Ta4AsP7 (No. 1)
functional: GAM
volume: 15 Å³/atom

h-BN (P63/mmc), -1.2% biaxial strain in the (0001) plane
functional: GFN1-xTB (tight binding)
volume: 9 Å³/atom
measured: unstrained BN (P63/mmc): volume 9.04 Å³/atom (diffraction)

LaCuGa6 (P4/mmm), on the lattice of LaAgGa6
functional: r²SCAN
resistivity from phonons at 300 K (in the basal plane): 18.52 μΩ cm
resistivity from phonons at 300 K (along c): 36.80 μΩ cm
electron-phonon coupling constant λ: 0.422
electrons' mean free path at 300 K: 9.811 nm

GeSi11 (No. 25)
functional: LDA
remark: without LO-TO splitting
highest zone-center phonon frequency: 509 cm-1